DFT results

Within DFT-r2SCAN, SrN (C2/m) is found to have a cell parameter a of 13.59 Å, a b of 3.768 Å, a lattice parameter c of 6.730 Å, a ρ<sub>calc</sub> of 3.932 g/cm^3, an average nearest-neighbour interatomic distance of 2.229 Å and a β (conventional cell) of 94.84 deg. As measured, it has a = 13.46, b = 3.81, c = 6.723 Å (diffraction, on the paper's own axes).

Within DFT-r2SCAN, a Pb substitutional on Tl (PbTl) (site 2 of 2) in CoTl<sub>2</sub>GeO<sub>6</sub> (R3, #146) (site fraction 1/8) is found to have a cell parameter a of 5.403 Å, a lattice parameter c of 13.54 Å, a mean dopant–neighbour distance over the 3 closest atoms of 2.316 Å and a volume change per atom of 0.316 %.

Within DFT-PBEsol, an Al substitutional on Ga (AlGa) (14-fold site) in MgRu<sub>4</sub>FeGa<sub>2</sub> (P4/mmm, #123) (site fraction 1/8) (remark: not the ground state) is found to have a cell parameter a of 4.203 Å, a lattice parameter c of 6.045 Å, a mean dopant–neighbour distance over the 14 closest atoms of 2.784 Å and a volume change per atom of -0.006 %.

Ni<sub>2</sub>AuSn<sub>4</sub> (R-3m, #166) was studied in DFT-r2SCAN, where its cell parameter a equals 4.240 Å, its lattice parameter c equals 26.58 Å, its ρ<sub>calc</sub> equals 9.502 g/cm^3, its average nearest-neighbour interatomic distance equals 2.639 Å and its shortest nearest-neighbor distance equals 2.604 Å. Measurements on it find a = 4.226 Å (diffraction).

A Li substitutional on Zn (LiZn) in ZnSn<sub>2</sub> (Fm-3m, #225) (site fraction 1/8) was studied in DFT-r2SCAN, where its cell parameter a equals 6.670 Å, its mean dopant–neighbour distance over the 8 closest atoms equals 2.863 Å and its volume change per atom equals -0.730 %.

Within DFT-r2SCAN, a P substitutional on Fe (PFe) in R-phase BFO (site fraction 1/6) is found to have a cell parameter a of 5.596 Å, a lattice parameter c of 13.68 Å, a mean dopant–neighbour distance over the 6 closest atoms of 1.745 Å and a volume change per atom of -0.697 %.

A Sn substitutional on In (SnIn) in La<sub>3</sub>RhAg<sub>2</sub>In<sub>3</sub> (P31m, #157) (site fraction 1/9) was studied in DFT-r2SCAN, where its cell parameter a equals 7.664 Å, its lattice parameter c equals 4.456 Å, its mean dopant–neighbour distance over the 12 closest atoms equals 3.238 Å and its volume change per atom equals -0.067 %.

Within DFT-PBEsol, CrRhPt<sub>14</sub> (P4/mmm, #123) is found to have a cell parameter a of 5.514 Å and a lattice parameter c of 7.771 Å.

RuPd5GeSi2 (Amm2) was studied in DFT-r2SCAN, where its cell parameter a equals 3.705 Å, its b equals 11.17 Å and its lattice parameter c equals 6.305 Å.

Within DFT-r2SCAN, a Pb substitutional on Al (PbAl) in 211 MAX phase Ta<sub>2</sub>AlC (site fraction 1/8) is found to have a cell parameter a of 3.094 Å, a lattice parameter c of 13.99 Å, a mean dopant–neighbour distance over the 12 closest atoms of 3.008 Å and a volume change per atom of 1.542 %.

lanthanum diselenide (LaSe<sub>2</sub>) (Immm, #71) was studied in DFT-r2SCAN, where its cell parameter a equals 4.356 Å, its b equals 5.876 Å, its lattice parameter c equals 13.95 Å, its ρ<sub>calc</sub> equals 5.522 g/cm^3, its average nearest-neighbour interatomic distance equals 2.757 Å and its shortest nearest-neighbor distance equals 2.383 Å.

Within DFT-PBEsol, ZrMn<sub>6</sub>AlSn<sub>5</sub> (P-6m2, #187) is found to have a cell parameter a of 5.266 Å and a lattice parameter c of 8.731 Å.

A N substitutional on O (NO) in A-site-ordered perovskite LaCr<sub>4</sub>Cu<sub>3</sub>O<sub>12</sub> (site fraction 1/24) was studied in DFT-r2SCAN (remark: doubtful), where its cell parameter a equals 7.306 Å, its mean dopant–neighbour distance over the 3 closest atoms equals 1.892 Å and its volume change per atom equals 0.010 %.

SrTeF<sub>6</sub> (C2/m, #12) was studied in DFT-PBEsol, where its cell parameter a equals 10.95 Å, its b equals 6.337 Å, its lattice parameter c equals 6.320 Å, its ρ<sub>calc</sub> equals 3.055 g/cm^3, its average nearest-neighbour interatomic distance equals 2.119 Å and its β (conventional cell) equals 125.3 deg.

A Bi substitutional on Sn (BiSn) (3-fold site) in Sn<sub>2</sub>Ge<sub>4</sub>SeTe<sub>5</sub> (P3m1, #156) (site fraction 1/6) was studied in DFT-PBEsol, where its cell parameter a equals 4.172 Å, its lattice parameter c equals 21.36 Å, its mean dopant–neighbour distance over the 3 closest atoms equals 2.920 Å and its volume change per atom equals -0.265 %.

Within HSE06+D3, Mo2S3Te (P2/m) is found to have a cell parameter a of 5.542 Å, a b of 3.221 Å, a lattice parameter c of 13.06 Å, a ρ<sub>calc</sub> of 5.927 g/cm^3, an average nearest-neighbour interatomic distance of 2.430 Å and a β (conventional cell) of 92.22 deg.

An Au substitutional on Sn (AuSn) in L12 Pd<sub>3</sub>Sn (Pm-3m, #221) (dopant: Au, 25%) was studied in DFT-r2SCAN, where its cell parameter a equals 3.992 Å, its mean dopant–neighbour distance over the 12 closest atoms equals 2.836 Å and its volume change per atom equals -0.698 %.

A S substitutional on O (SO) (next to 1 Mg and 2 Ni) in Mg<sub>2</sub>Ni<sub>3</sub>O<sub>8</sub> (C2/m, #12) (site fraction 1/16) was studied in DFT-r2SCAN, where its cell parameter a equals 9.607 Å, its b equals 5.728 Å, its lattice parameter c equals 4.827 Å, its mean dopant–neighbour distance over the 3 closest atoms equals 1.983 Å and its volume change per atom equals 3.399 %.

An Al substitutional on Mg (AlMg) in ordered Mg<sub>0.25</sub>Cd<sub>0.75</sub>S (P-4m2, #115) (site fraction 1/4) was studied in DFT-r2SCAN, where its cell parameter a equals 4.123 Å, its lattice parameter c equals 11.65 Å, its mean dopant–neighbour distance over the 4 closest atoms equals 2.291 Å and its volume change per atom equals 0.244 %.

Si substituting for Al (site 2 of 3) in MnAl6 (Cmcm) (4.17% Si) was studied in DFT-r2SCAN, where its cell parameter a equals 7.461 Å, its b equals 6.375 Å, its lattice parameter c equals 8.730 Å, its mean dopant–neighbour distance over the 11 closest atoms equals 2.726 Å and its volume change per atom equals -0.800 %.

Y substituting for Ba in BaCu2O2 (I41/amd) (1 in 6) was studied in DFT-r2SCAN, where its cell parameter a equals 5.743 Å, its lattice parameter c equals 9.683 Å, its mean dopant–neighbour distance over the 6 closest atoms equals 2.331 Å and its volume change per atom equals -3.047 %.

Within DFT-r2SCAN, TiIr2 (C2/m) is found to have a cell parameter a of 8.593 Å, a b of 3.893 Å and a lattice parameter c of 5.411 Å.

TiCoGe (P6<sub>3</sub>mc, #186) was studied in DFT-r2SCAN, where its cell parameter a equals 3.968 Å, its lattice parameter c equals 6.084 Å, its ρ<sub>calc</sub> equals 7.183 g/cm^3, its average nearest-neighbour interatomic distance equals 2.412 Å and its shortest nearest-neighbor distance equals 2.369 Å.

SrRhAuGa<sub>2</sub> (Cmme, #67) was studied in DFT-r2SCAN, where its cell parameter a equals 6.210 Å, its b equals 6.221 Å and its lattice parameter c equals 10.43 Å.

Within DFT-r2SCAN, a Mo substitutional on Nb (MoNb) in scandium niobate (ScNbO<sub>4</sub>) (Pnc2, #30) (site fraction 1/4) is found to have a cell parameter a of 5.084 Å, a b of 4.808 Å, a lattice parameter c of 5.704 Å, a mean dopant–neighbour distance over the 4 closest atoms of 1.894 Å and a volume change per atom of -0.512 %.

Within r2SCAN+D3(BJ), a Te substitutional on S (Te<sub>S</sub>) (next to 3 Sn) in VSn<sub>3</sub>S<sub>4</sub>Se<sub>4</sub> (P2/m, #10) (site fraction 1/8) is found to have a cell parameter a of 6.450 Å, a b of 3.699 Å, a lattice parameter c of 12.12 Å, a mean dopant–neighbour distance over the 3 closest atoms of 2.872 Å and a volume change per atom of 2.655 %.

Within DFT-r2SCAN, a Hf substitutional on Ti (HfTi) in Ti<sub>2</sub>IrRhCo<sub>2</sub>Al<sub>2</sub> (P-4m2, #115) (site fraction 1/8) is found to have a cell parameter a of 4.248 Å, a lattice parameter c of 6.005 Å, a mean dopant–neighbour distance over the 8 closest atoms of 2.651 Å and a volume change per atom of 1.303 %.

Te substituting for S (next to 2 Be) in MgBe2S3 (Cc) (1 in 18) was studied in DFT-r2SCAN, where its cell parameter a equals 6.330 Å, its b equals 11.08 Å, its lattice parameter c equals 6.234 Å, its mean dopant–neighbour distance over the 2 closest atoms equals 2.365 Å and its volume change per atom equals 2.431 %.

A Na substitutional on Sr (NaSr) in SrHgSn (Cmc2<sub>1</sub>, #36) (site fraction 1/8) was studied in DFT-r2SCAN, where its cell parameter a equals 4.932 Å, its b equals 8.536 Å, its lattice parameter c equals 8.198 Å, its mean dopant–neighbour distance over the 14 closest atoms equals 3.564 Å and its volume change per atom equals -1.925 %.

Within DFT-r2SCAN, a B substitutional on C (B<sub>C</sub>) (next to 3 Ta and 3 V) in TaNbVC<sub>2</sub> (R3m, #160) (site fraction 1/14) is found to have a cell parameter a of 3.097 Å, a lattice parameter c of 21.67 Å, a mean dopant–neighbour distance over the 6 closest atoms of 2.175 Å and a volume change per atom of 0.401 %.

Within DFT-r2SCAN, V2MnPd6 (C2/m) is found to have a cell parameter a of 8.556 Å, a b of 3.885 Å, a lattice parameter c of 8.205 Å, a ρ<sub>calc</sub> of 10.02 g/cm^3, an average nearest-neighbour interatomic distance of 2.625 Å and a β (conventional cell) of 104.8 deg.

Within r2SCAN+rVV10, an Ag substitutional on Mn (AgMn) (next to 3 Br and 3 Cl) in Mn<sub>2</sub>Cl<sub>2</sub>BrI (Cm, #8) (site fraction 1/8) is found to have a cell parameter a of 6.758 Å, a b of 3.786 Å, a lattice parameter c of 12.42 Å, a mean dopant–neighbour distance over the 6 closest atoms of 2.741 Å and a volume change per atom of -0.465 %.